Relaxed structures from a DFT study of interstitial Si in MoS2 (P63/mmc)

They can include metastable forms and reference structures, such as a clean host or a free molecule. Learned potentials proposed many of the starting structures, and made any amorphous part.

A periodic cell (Mo18S36Si), relaxed in DD-RSH-CAM with forces of up to 0.14 eV/Å left:
55
Lattice="9.5196 0 0 4.7598 8.2442 0 0 0 12.4361" pbc="T T T"
Si 14.273 8.237 0
S 1.571 0.914 1.617
S 4.777 0.937 1.626
S 7.968 0.891 1.586
S 3.195 3.674 1.625
S 6.334 3.662 1.625
S 9.515 3.675 1.627
S 7.94 6.41 1.625
S 11.092 6.407 1.632
S 4.751 6.463 1.584
Mo 3.188 1.846 3.164
Mo 9.515 1.836 3.156
Mo 6.342 1.851 3.189
Mo 4.768 4.569 3.191
Mo 7.916 4.574 3.156
Mo 11.105 4.565 3.156
Mo 6.346 7.329 3.152
Mo 9.507 7.338 3.156
Mo 12.683 7.326 3.157
S 1.594 0.923 4.686
S 4.762 0.917 4.707
S 7.937 0.918 4.694
S 3.175 3.668 4.705
S 6.339 3.663 4.71
S 9.515 3.674 4.693
S 4.762 6.42 4.692
S 7.934 6.412 4.689
S 11.088 6.404 4.691
S 3.191 1.841 7.739
S 6.344 1.833 7.74
S 9.517 1.823 7.736
S 4.763 4.571 7.737
S 7.939 4.58 7.719
S 11.103 4.576 7.725
S 6.342 7.326 7.735
S 9.517 7.327 7.722
S 12.686 7.321 7.746
Mo 9.511 3.673 9.24
Mo 7.937 6.394 9.241
Mo 1.595 0.918 9.271
Mo 4.773 0.906 9.273
Mo 7.933 0.917 9.278
Mo 3.173 3.68 9.274
Mo 6.362 3.67 9.273
Mo 4.765 6.408 9.274
Mo 11.089 6.398 9.265
S 3.185 1.837 10.796
S 6.339 1.836 10.805
S 9.528 1.786 10.84
S 4.764 4.568 10.803
S 7.945 4.581 10.804
S 11.083 4.571 10.805
S 9.503 7.307 10.805
S 12.712 7.334 10.816
S 6.317 7.352 10.839

A periodic cell (Mo18S36Si, charge -1, net moment 1 μB), relaxed in DD-RSH-CAM with forces of up to 0.12 eV/Å left:
55
Lattice="9.5196 0 0 4.7598 8.2442 0 0 0 12.4361" pbc="T T T"
S 1.574 0.914 1.61
S 4.764 0.938 1.633
S 7.975 0.891 1.576
S 3.188 3.669 1.633
S 6.335 3.661 1.628
S 9.517 3.67 1.625
S 7.937 6.412 1.622
S 11.092 6.409 1.627
S 4.755 6.473 1.573
Mo 3.178 1.845 3.188
Mo 6.342 1.844 3.193
Mo 9.525 1.835 3.161
Mo 4.766 4.565 3.195
Mo 7.924 4.575 3.151
Mo 11.098 4.57 3.155
Mo 6.353 7.338 3.156
Mo 9.505 7.333 3.154
Mo 12.684 7.327 3.151
S 1.588 0.92 4.704
S 4.762 0.914 4.708
S 7.941 0.916 4.693
S 3.168 3.675 4.709
S 6.344 3.661 4.707
S 9.516 3.672 4.693
S 4.763 6.421 4.689
S 7.934 6.411 4.688
S 11.09 6.408 4.687
S 3.189 1.836 7.743
S 6.344 1.834 7.742
S 9.516 1.823 7.74
S 4.763 4.572 7.737
S 7.936 4.583 7.724
S 11.11 4.569 7.72
S 6.338 7.328 7.736
S 9.516 7.33 7.721
S 12.691 7.324 7.726
Mo 9.514 3.678 9.235
Mo 7.937 6.401 9.238
Mo 11.1 6.399 9.24
Mo 1.595 0.917 9.277
Mo 4.774 0.911 9.275
Mo 7.927 0.907 9.274
Mo 3.18 3.675 9.274
Mo 6.356 3.67 9.278
Mo 4.754 6.409 9.269
S 3.187 1.835 10.802
S 6.342 1.833 10.807
S 4.761 4.574 10.805
S 7.944 4.584 10.801
S 11.091 4.576 10.797
S 9.515 7.306 10.798
S 12.707 7.332 10.823
S 9.524 1.774 10.853
S 6.306 7.353 10.85
Si 14.276 8.242 12.434

A periodic cell (Mo18S36Si, charge -2), relaxed in DD-RSH-CAM with forces of up to 0.18 eV/Å left:
55
Lattice="9.5196 0 0 4.7598 8.2442 0 0 0 12.4361" pbc="T T T"
S 1.602 0.901 1.401
S 4.756 0.892 1.419
S 7.917 0.898 1.401
S 3.184 3.665 1.43
S 6.335 3.662 1.429
S 9.521 3.671 1.401
S 4.758 6.393 1.429
S 7.942 6.407 1.418
S 11.09 6.407 1.42
Mo 3.18 1.818 2.937
Mo 6.33 1.815 2.936
Mo 9.514 1.818 2.913
Mo 7.93 4.581 2.936
Mo 11.103 4.579 2.939
Mo 6.354 7.308 2.935
Mo 12.677 7.306 2.937
Mo 4.758 4.569 2.965
Mo 9.512 7.314 2.968
S 1.622 0.884 4.419
S 7.899 0.886 4.421
S 9.518 3.696 4.423
S 4.758 0.909 4.497
S 6.354 3.647 4.492
S 3.169 3.653 4.495
S 4.758 6.412 4.491
S 7.925 6.398 4.495
S 11.106 6.401 4.497
S 9.535 1.839 6.298
S 3.127 1.808 8.005
S 6.388 1.806 8.003
S 4.761 4.585 7.965
S 7.97 4.561 8.008
S 11.063 4.558 8.006
S 9.509 7.323 7.996
S 6.345 7.376 8.009
S 12.692 7.381 8.003
Si 9.524 1.838 8.235
Mo 4.763 0.937 9.518
Mo 3.182 3.671 9.5
Mo 6.347 3.666 9.503
Mo 4.759 6.42 9.505
Mo 7.911 6.404 9.53
Mo 11.126 6.409 9.519
Mo 1.67 0.873 9.656
Mo 7.862 0.878 9.652
Mo 9.52 3.767 9.654
S 4.76 4.583 11.015
S 9.518 7.327 11.023
S 9.52 1.837 11.097
S 3.24 1.882 11.084
S 6.284 1.874 11.085
S 7.855 4.607 11.085
S 11.183 4.613 11.082
S 6.332 7.253 11.087
S 12.698 7.258 11.086

A periodic cell (Mo18S36Si, charge +4), relaxed in DD-RSH-CAM with forces of up to 0.15 eV/Å left:
55
Lattice="9.5196 0 0 4.7598 8.2442 0 0 0 12.4361" pbc="T T T"
Si 3.177 1.84 0.495
S 1.535 0.886 1.545
S 4.821 0.874 1.528
S 3.168 3.749 1.528
S 7.933 0.924 1.598
S 6.371 3.68 1.58
S 9.495 3.683 1.576
S 4.766 6.412 1.595
S 7.935 6.382 1.574
S 11.099 6.411 1.583
Mo 3.171 1.831 3.148
Mo 6.349 1.859 3.108
Mo 9.51 1.86 3.112
Mo 4.785 4.569 3.109
Mo 7.928 4.574 3.12
Mo 11.07 4.569 3.114
Mo 6.367 7.302 3.112
Mo 9.491 7.299 3.114
Mo 12.684 7.323 3.123
S 1.587 0.915 4.648
S 4.763 0.913 4.644
S 3.173 3.67 4.647
S 7.932 0.93 4.652
S 6.346 3.663 4.673
S 9.517 3.664 4.678
S 4.773 6.404 4.653
S 7.933 6.406 4.679
S 11.09 6.402 4.657
S 3.174 1.831 7.829
S 6.35 1.826 7.785
S 9.516 1.825 7.787
S 4.758 4.585 7.784
S 7.935 4.581 7.792
S 11.107 4.589 7.782
S 6.34 7.326 7.787
S 9.527 7.324 7.784
S 12.69 7.325 7.791
Mo 1.552 0.897 9.334
Mo 4.806 0.891 9.332
Mo 7.937 0.921 9.327
Mo 3.175 3.717 9.331
Mo 6.346 3.665 9.319
Mo 9.53 3.665 9.321
Mo 4.767 6.414 9.327
Mo 7.938 6.422 9.321
Mo 11.109 6.414 9.326
S 3.175 1.834 10.771
S 7.933 4.579 10.85
S 6.365 1.836 10.858
S 9.5 1.836 10.858
S 4.773 4.592 10.858
S 11.089 4.595 10.865
S 6.341 7.306 10.86
S 9.525 7.303 10.866
S 12.692 7.325 10.861

A periodic cell (Mo18S36Si, charge +3, net moment 1 μB), relaxed in DD-RSH-CAM:
55
Lattice="9.5196 0 0 4.7598 8.2442 0 0 0 12.4361" pbc="T T T"
Si 3.187 1.845 0.465
S 1.55 0.895 1.589
S 4.806 0.881 1.592
S 7.934 0.924 1.628
S 3.167 3.728 1.593
S 6.369 3.678 1.61
S 9.497 3.681 1.607
S 4.767 6.411 1.628
S 7.935 6.385 1.606
S 11.097 6.409 1.622
Mo 3.172 1.833 3.202
Mo 6.354 1.856 3.151
Mo 9.505 1.86 3.151
Mo 4.786 4.574 3.152
Mo 7.929 4.576 3.152
Mo 11.068 4.572 3.159
Mo 6.365 7.299 3.153
Mo 9.493 7.297 3.16
Mo 12.686 7.323 3.15
S 1.578 0.911 4.687
S 4.77 0.91 4.689
S 7.934 0.922 4.685
S 3.174 3.678 4.691
S 6.348 3.665 4.7
S 9.512 3.664 4.704
S 4.768 6.41 4.687
S 7.93 6.404 4.706
S 11.093 6.405 4.692
S 11.099 4.594 7.749
S 9.528 7.314 7.75
S 3.173 1.831 7.762
S 6.361 1.832 7.752
S 9.504 1.831 7.752
S 4.768 4.591 7.751
S 7.935 4.581 7.766
S 6.337 7.314 7.751
S 12.691 7.326 7.769
Mo 1.551 0.896 9.273
Mo 4.803 0.894 9.273
Mo 7.937 0.921 9.3
Mo 3.176 3.713 9.273
Mo 6.348 3.666 9.292
Mo 9.53 3.665 9.292
Mo 4.766 6.413 9.299
Mo 7.938 6.422 9.291
Mo 11.108 6.414 9.299
S 3.171 1.829 10.681
S 6.353 1.832 10.825
S 9.512 1.831 10.824
S 4.763 4.583 10.826
S 7.935 4.58 10.821
S 11.101 4.585 10.83
S 6.342 7.319 10.824
S 9.522 7.318 10.83
S 12.692 7.325 10.832

A periodic cell (Mo18S36Si, net moment 2 μB), relaxed in DD-RSH-CAM with forces of up to 0.12 eV/Å left:
55
Lattice="9.5196 0 0 4.7598 8.2442 0 0 0 12.4361" pbc="T T T"
Si 14.274 8.24 -0.001
S 1.582 0.919 1.612
S 4.76 0.929 1.621
S 7.96 0.901 1.593
S 3.181 3.665 1.623
S 6.336 3.662 1.621
S 9.518 3.674 1.626
S 7.936 6.411 1.623
S 11.096 6.41 1.628
S 4.755 6.452 1.59
Mo 3.181 1.841 3.178
Mo 6.339 1.839 3.17
Mo 9.528 1.836 3.163
Mo 4.759 4.571 3.172
Mo 7.918 4.574 3.152
Mo 11.106 4.57 3.156
Mo 6.354 7.338 3.159
Mo 9.509 7.336 3.155
Mo 12.684 7.329 3.157
S 1.593 0.922 4.702
S 4.765 0.918 4.702
S 7.937 0.922 4.689
S 3.176 3.674 4.704
S 6.335 3.66 4.695
S 9.517 3.674 4.691
S 4.764 6.418 4.686
S 7.935 6.411 4.69
S 11.095 6.41 4.689
S 3.184 1.835 7.741
S 6.343 1.833 7.74
S 9.515 1.826 7.743
S 4.762 4.571 7.738
S 7.944 4.584 7.734
S 11.103 4.571 7.725
S 6.342 7.322 7.741
S 9.514 7.326 7.728
S 12.687 7.322 7.728
Mo 1.594 0.915 9.272
Mo 4.77 0.908 9.274
Mo 7.925 0.907 9.271
Mo 3.173 3.675 9.273
Mo 6.361 3.67 9.277
Mo 9.52 3.673 9.258
Mo 4.751 6.408 9.267
Mo 7.94 6.405 9.26
Mo 11.098 6.403 9.251
S 3.182 1.833 10.801
S 6.342 1.833 10.806
S 9.524 1.795 10.837
S 4.761 4.57 10.803
S 7.943 4.582 10.809
S 11.098 4.579 10.806
S 6.321 7.343 10.835
S 9.519 7.315 10.808
S 12.698 7.326 10.819

A periodic cell (Mo18S36Si, charge -1, net moment 3 μB), relaxed in DD-RSH-CAM with forces of up to 0.13 eV/Å left:
55
Lattice="9.5196 0 0 4.7598 8.2442 0 0 0 12.4361" pbc="T T T"
S 1.568 0.909 1.523
S 4.75 0.935 1.603
S 7.944 0.902 1.568
S 3.181 3.658 1.601
S 6.326 3.658 1.591
S 9.517 3.686 1.579
S 4.75 6.434 1.565
S 7.947 6.4 1.576
S 11.094 6.41 1.591
Mo 6.335 1.838 3.141
Mo 9.516 1.855 3.106
Mo 4.756 4.572 3.147
Mo 7.92 4.574 3.114
Mo 11.096 4.581 3.117
Mo 6.366 7.316 3.103
Mo 9.51 7.32 3.116
Mo 12.681 7.325 3.123
Mo 3.203 1.859 3.182
S 1.585 0.919 4.642
S 7.945 0.925 4.648
S 9.516 3.674 4.648
S 4.772 6.427 4.647
S 7.936 6.408 4.649
S 4.78 0.901 4.679
S 3.168 3.696 4.684
S 6.332 3.659 4.664
S 11.094 6.41 4.652
S 7.897 4.554 7.722
S 3.177 1.834 7.796
S 6.346 1.827 7.779
S 9.532 1.825 7.791
S 4.758 4.575 7.778
S 11.127 4.579 7.753
S 6.35 7.336 7.792
S 9.53 7.343 7.753
S 12.706 7.331 7.779
Mo 9.492 3.699 9.241
Mo 7.949 6.36 9.243
Mo 1.614 0.931 9.339
Mo 4.77 0.931 9.32
Mo 7.929 0.923 9.32
Mo 3.192 3.667 9.321
Mo 6.336 3.656 9.317
Mo 4.766 6.399 9.318
Mo 11.103 6.407 9.285
S 7.928 4.57 10.834
S 11.074 4.575 10.813
S 9.5 7.298 10.811
S 12.688 7.319 10.836
S 3.199 1.847 10.857
S 6.34 1.832 10.854
S 9.512 1.794 10.922
S 4.761 4.569 10.855
S 6.311 7.336 10.924
Si 0.053 0.025 12.416

A periodic cell (Mo18S36Si, charge -2), relaxed in HSE06 with forces of up to 0.18 eV/Å left:
55
Lattice="9.5196 0 0 4.7598 8.2442 0 0 0 12.4361" pbc="T T T"
S 4.759 6.42 0.084
S 9.515 3.664 1.741
S 1.589 0.866 1.781
S 4.766 0.924 1.773
S 7.929 0.872 1.784
S 3.214 3.69 1.783
S 6.306 3.69 1.786
S 7.888 6.441 1.783
S 11.145 6.439 1.785
Si 4.754 6.413 2.018
Mo 3.151 1.836 3.3
Mo 6.364 1.841 3.309
Mo 9.517 1.825 3.283
Mo 7.929 4.581 3.284
Mo 11.094 4.573 3.28
Mo 9.512 7.308 3.298
Mo 4.755 4.479 3.43
Mo 6.409 7.366 3.43
Mo 12.609 7.374 3.431
S 4.761 0.919 4.806
S 9.516 3.661 4.795
S 1.579 0.991 4.867
S 7.945 0.995 4.865
S 3.097 3.633 4.865
S 6.417 3.638 4.866
S 4.754 6.41 4.883
S 7.991 6.37 4.868
S 11.04 6.362 4.865
S 3.195 1.822 7.637
S 6.345 1.821 7.638
S 9.526 1.835 7.647
S 4.766 4.558 7.621
S 7.95 4.567 7.647
S 11.099 4.566 7.647
S 6.37 7.331 7.621
S 9.531 7.338 7.637
S 12.685 7.329 7.621
Mo 4.773 6.412 9.134
Mo 1.612 0.925 9.156
Mo 4.773 0.916 9.189
Mo 7.929 0.921 9.157
Mo 6.358 3.65 9.158
Mo 3.181 3.653 9.158
Mo 9.528 3.656 9.185
Mo 7.961 6.413 9.156
Mo 11.105 6.412 9.158
S 4.767 4.534 10.643
S 6.392 7.341 10.639
S 12.663 7.34 10.642
S 3.179 1.828 10.719
S 6.36 1.829 10.719
S 9.529 1.811 10.714
S 7.934 4.579 10.714
S 11.116 4.575 10.716
S 9.528 7.32 10.719

A periodic cell (Mo18S36Si, charge -2), relaxed in DD-RSH-CAM with forces of up to 0.18 eV/Å left:
55
Lattice="9.5196 0 0 4.7598 8.2442 0 0 0 12.4361" pbc="T T T"
S 4.759 6.421 0.08
S 9.515 3.664 1.742
S 1.589 0.866 1.782
S 4.766 0.924 1.774
S 7.929 0.872 1.785
S 3.214 3.691 1.784
S 6.306 3.69 1.787
S 7.888 6.441 1.784
S 11.146 6.439 1.786
Si 4.754 6.414 2.02
Mo 3.151 1.836 3.301
Mo 6.365 1.842 3.31
Mo 9.517 1.825 3.283
Mo 7.929 4.581 3.284
Mo 11.093 4.573 3.28
Mo 9.512 7.308 3.299
Mo 4.755 4.478 3.432
Mo 6.41 7.367 3.432
Mo 12.608 7.375 3.432
S 4.761 0.919 4.806
S 9.516 3.661 4.795
S 1.579 0.992 4.867
S 7.946 0.995 4.865
S 3.097 3.632 4.865
S 6.417 3.638 4.867
S 4.754 6.41 4.882
S 7.991 6.37 4.869
S 11.04 6.362 4.865
S 3.195 1.822 7.637
S 6.345 1.821 7.638
S 9.525 1.834 7.647
S 4.765 4.558 7.621
S 7.949 4.567 7.647
S 11.099 4.566 7.647
S 6.37 7.331 7.62
S 9.531 7.338 7.637
S 12.685 7.329 7.621
Mo 4.773 6.412 9.133
Mo 1.612 0.925 9.156
Mo 4.773 0.916 9.188
Mo 7.929 0.921 9.157
Mo 6.357 3.649 9.157
Mo 3.181 3.653 9.158
Mo 9.528 3.656 9.184
Mo 7.96 6.413 9.156
Mo 11.106 6.412 9.157
S 4.767 4.535 10.643
S 6.391 7.34 10.639
S 12.664 7.34 10.642
S 3.179 1.828 10.718
S 6.359 1.829 10.718
S 9.529 1.811 10.713
S 7.934 4.578 10.713
S 11.116 4.575 10.715
S 9.528 7.32 10.718
